DFT results

LiGaO2 in P4/mmm by HSE06@PBE => calculated band gap 2.42 eV; vs measured: LiGaO2 (Pna21): band gap = 5.6 eV (powder, optical band gap)
Ru$_{2}$WTi in P4/mmm, -4.5% biaxial strain in the (001) plane by rSCAN => calculated band gap 0.00 eV
Mo$_{3}$NbSe$_{8}$ in Pmm2, -1.5% biaxial strain in the (001) plane by vdW-DF2 => calculated band gap 0.00 eV
lanthanum arsenate in I4$_{1}$/amd, at 8 GPa by HSE06+D3(BJ)-ATM => calculated band gap 6.23 eV
Fe3Co3Si2 in R3m, -4.5% biaxial strain in the (0001) plane by WC => calculated band gap 0.00 eV
Cd$_{3}$Hg$_{3}$STe$_{5}$ in Pmmm, at 3 GPa by GGA-PBE => calculated band gap 0.00 eV
B2 iron rhodium, -3% biaxial strain in the (001) plane by GGA-PBEsol => calculated band gap 0.00 eV
ordered Zn$_{0.5}$Cd$_{0.5}$Se$_{0.25}$Te$_{0.75}$ in R3m by rev-vdW-DF2 => calculated band gap 0.31 eV